Computed values

At the vdW-DF-cx level, tetragonal potassium azide in No. 140 shows an E$_{form}$ of -0.41 eV atom⁻¹. When it is measured, the formation enthalpy is 1.381 kJ/mol, or 0.003577 eV/atom (thermochemical measurement).
According to HSE06, LiHg2TlTe2Se2 in C2 has an E$_{form}$ of -0.46 eV atom⁻¹.
According to AM05, Ni1 P1 Rh1 in No. 189 (remark: doubtful: it includes the strain energy of another functional's geometry) has an E$_{form}$ of -0.71 eV atom⁻¹.
At the PET-OMat-S (machine-learned potential) level, Ag1 Li1 Te1 in No. 62 shows an E$_{form}$ of -0.50 eV atom⁻¹.